{"compound": "monoclinic PtCo3Ge2Si2", "space_group": "Pm, No. 6", "system": "at a pressure of 12 GPa", "method": "LDA", "mean atomic volume [Å³/atom]": 12.1}
{"compound": "cubic BaSrZr2O6", "space_group": "Fm-3m, No. 225", "system": "-0.8% equibiaxial strain in (001)", "method": "LDA", "mean atomic volume [Å³/atom]": 13.9}
{"compound": "Al5PAs4", "space_group": "R3m", "system": "+1% biaxial strain in the (0001) plane", "method": "GFN1-xTB (tight binding)", "mean atomic volume [Å³/atom]": 21.9}
{"compound": "rhombohedral MgZnSi2O6", "space_group": "R3, No. 146", "system": "+1.5% equibiaxial strain in (10-10)", "method": "PBEsol", "mean atomic volume [Å³/atom]": 9.1}
{"compound": "hexagonal LuH3O3", "space_group": "P63, No. 173", "method": "PBE", "mean atomic volume [Å³/atom]": 8.5}
{"compound": "La2ScGaO6", "space_group": "Fm-3m", "method": "r²SCAN", "mean atomic volume [Å³/atom]": 12.5}
{"compound": "tetragonal WS3", "space_group": "P4/nmm, No. 129", "method": "PBEsol", "remark": "doubtful: it relaxed to a cell whose proportions differ from the given one's by over 8%", "mean atomic volume [Å³/atom]": 28.5}
{"compound": "trigonal Cd4SSeTe2", "space_group": "P3m1, No. 156", "system": "P3m1 chemical order, 10% hetero-pairs", "method": "SevenNet-l3i5 (machine-learned potential)", "mean atomic volume [Å³/atom]": 32.1}
{"compound": "orthorhombic AuGa3", "space_group": "Amm2, No. 38", "method": "PET-OMAD-S (machine-learned potential)", "remark": "doubtful: it relaxed to a cell whose proportions differ from the given one's by over 8%", "mean atomic volume [Å³/atom]": 17.7}
{"compound": "6H-ZnS", "system": "relaxed from P63mc polymorph 2", "experiment": "ZnS (4-layer polytype, P63mc): volume = 19.81 Å³/atom (diffraction)", "method": "PBE+D3", "mean atomic volume [Å³/atom]": 19.9}
{"compound": "hexagonal Pb2Ti2P3Cl3", "space_group": "P-6m2, No. 187", "system": "at a pressure of 0.5 GPa", "method": "r²SCAN", "mean atomic volume [Å³/atom]": 20.9}
{"compound": "L10 TiGa", "method": "PET-OMat-S (machine-learned potential)", "mean atomic volume [Å³/atom]": 15.8}
{"compound": "orthorhombic Ba2SI2", "space_group": "Ibam, No. 72", "system": "-1.5% [010] uniaxial strain", "method": "PET-MAD-S 1.6 (machine-learned potential)", "mean atomic volume [Å³/atom]": 44.2}
{"compound": "Mo", "space_group": "Im-3m", "experiment": "volume = 15.57 Å³/atom (diffraction)", "method": "optB88-vdW", "mean atomic volume [Å³/atom]": 15.8}
{"compound": "Co9S8", "space_group": "Fm-3m", "system": "+1.5% biaxial strain in the (001) plane", "experiment": "unstrained Co9S8 (Fm-3m): volume = 14.39 Å³/atom (diffraction)", "method": "PBE", "mean atomic volume [Å³/atom]": 14.1}
{"compound": "monoclinic Y4In4AlGaN10", "space_group": "Pm, No. 6", "method": "PBEsol", "mean atomic volume [Å³/atom]": 12.5}
{"compound": "trigonal Ga4TeSe3", "space_group": "P3m1, No. 156", "system": "+1.5% [1-100] uniaxial strain", "method": "PET-OMAD-S+D3(BJ) (machine-learned potential)", "mean atomic volume [Å³/atom]": 24.3}
{"compound": "KSrHfBiO6", "space_group": "F-43m", "system": "+2.25% biaxial strain in the (001) plane", "method": "PET-OMAD-S (machine-learned potential)", "mean atomic volume [Å³/atom]": 14.6}
{"compound": "tetragonal BiFeO3", "experiment": "BiFeO3 (R3c): volume = 12.40 Å³/atom (10 K, diffraction)", "method": "PBEsol", "remark": "not the ground state", "mean atomic volume [Å³/atom]": 13.1}
{"compound": "ScGa2AlO6", "space_group": "R3", "system": "-3% biaxial strain in the (0001) plane", "method": "MACE-MPA-0 (machine-learned potential)", "mean atomic volume [Å³/atom]": 9.7}
{"compound": "trigonal PbTi2SiO8", "space_group": "P3m1, No. 156", "system": "at a pressure of 3 GPa", "method": "r²SCAN", "mean atomic volume [Å³/atom]": 23.5}
{"compound": "orthorhombic CsCdI2Br", "space_group": "Pmm2, No. 25", "method": "PBE+SOC", "mean atomic volume [Å³/atom]": 40.5}
{"compound": "tetragonal Ni2RhAl3", "space_group": "P4/mmm, No. 123", "method": "r²SCAN", "mean atomic volume [Å³/atom]": 12.3}
{"compound": "rhombohedral V5CN4", "space_group": "R-3m, No. 166", "method": "PET-MAD-S 1.6 (machine-learned potential)", "mean atomic volume [Å³/atom]": 8.7}
{"compound": "cubic SrTiO3", "experiment": "volume = 11.85 Å³/atom (diffraction)", "method": "SevenNet-l3i5+D3(BJ) (machine-learned potential)", "mean atomic volume [Å³/atom]": 12.0}
{"compound": "cubic Au", "space_group": "Im-3m, No. 229", "experiment": "Au (Fm-3m): volume = 16.88 Å³/atom (293 K, diffraction)", "method": "AM05", "mean atomic volume [Å³/atom]": 17.3}
{"compound": "GeSi2N4", "space_group": "Imma", "system": "-0.8% biaxial strain in the (001) plane", "method": "SevenNet-l3i5 (machine-learned potential)", "mean atomic volume [Å³/atom]": 8.9}
{"compound": "BiInS2Te", "space_group": "Imm2", "system": "at 1 GPa", "method": "PBE", "mean atomic volume [Å³/atom]": 34.0}
{"compound": "monoclinic MgCdZnO3", "space_group": "Cm, No. 8", "system": "+1.5% equibiaxial strain in (001)", "method": "PBEsol", "mean atomic volume [Å³/atom]": 13.4}
{"compound": "trigonal Mo4S2SeTe5", "space_group": "P3m1, No. 156", "system": "+1% [11-20] uniaxial strain", "method": "rev-vdW-DF2", "mean atomic volume [Å³/atom]": 22.8}
{"compound": "Pd2Ge", "space_group": "Pnma", "method": "PBEsol", "mean atomic volume [Å³/atom]": 14.9}
{"compound": "cubic CoAuCuIn", "space_group": "F-43m, No. 216", "system": "-2.4% equibiaxial strain in (110)", "method": "LDA", "mean atomic volume [Å³/atom]": 13.6}